formula  symmetry  system  experimental value  functional  result
GdGaSn2  Cmcm  (010) surface  -  DFT-r2SCAN  electron work function 4.6 eV
zinc blende ZnS  -  -  -  DFT-r2SCAN  total magnetic moment per atom 0.0 μB/atom
Ti3IrO  Cmcm  -  -  a learned potential, at 300 K with vibrations, on a structure that the potential relaxed and DFT didn't  MLIP atomic volume at room temperature with phonon contributions 13.47 Å^3/atom
CaAgSb  No. 194  -  -  r²SCAN+rVV10  total magnetic moment per atom 0.0 μB/atom
LaCd3As3  No. 40  -  -  r²SCAN+rVV10  atomic volume 26 Å^3/atom
Cr4Al  No. 166  -  -  DFT-r2SCAN  density ρ 5.91 g/cm3; energy above the lowest-energy combination of other phases -21 meV/atom; cohesive energy 3.62 eV/atom
Nb6Sn5(1 0 0) surface  No. 71  -  -  DFT-r2SCAN  surface formation energy 1.6 J/m^2
barium copper sulfur fluoride (BaCuSF)  No. 129  -  -  DFT-r2SCAN  modulus of rigidity (G) 31 GPa; Young's modulus 80 GPa
ScAuGe  No. 186  -  volume 18.34 Å³/atom (diffraction)  PBEsol, at 300 K with vibrations  atomic volume at room temperature with phonon contributions (PBEsol) 18.42 Å^3/atom
ZnAl4As4Se  R3m  -  -  DFT-HSE06  computed Eg 2.1 eV
magnesium metasilicate (MgSiO3)  No. 2  (1 0 0) surface  -  DFT-r2SCAN  ionization potential (IP) 7.8 eV
MgHgSn2P4  No. 82  -  -  DFT-HSE06  ΔEf -0.2 eV/atom
Na2MgGeO4  No. 10  -  -  r²SCAN+U  ΔEf -2.2 eV/atom
Y3C2(1 0 -1) surface  No. 12  -  -  DFT-r2SCAN  electron work function 3.1 eV
Rb2Au5In3  Ibam  (110) surface  -  DFT-r2SCAN  surface formation energy 0.5 J/m^2
NdOsCl  No. 164  -  -  vdW-DF-cx  ΔEf -1.1 eV/atom